Cs2AgBiCl6 double perovskite [Fm-3m] (at 1 GPa) was studied in DFT (PBEsol), where its volume equals 29 Å^3/atom. Experimentally, Cs2AgBiCl6 (Fm-3m) at ambient pressure has a volume of 31.43 Å³/atom (293 K, diffraction).

Within DFT (PBEsol), hexagonal MgB2 (+1.6% strain along the [0001] axis, no transverse cell relaxation) is found to have a ρph(300 K) in the ab plane of 6.382 μΩ·cm, a phonon-limited resistivity along the c axis at 300 K of 6.299 μΩ·cm, an electron-phonon coupling constant λ of 0.612 and a 300 K electron mean free path of 18.37 nm. Measurements on unstrained MgB2 (AlB2 type, P6/mmm) find a resistivity of 10 μΩ cm (300 K, clean sample). Measurements on unstrained MgB2 (P6/mmm) find an electron–phonon coupling constant of 0.9 (by McMillan's formula, from measured Tc and average phonon energy, mu* = 0.1 assumed).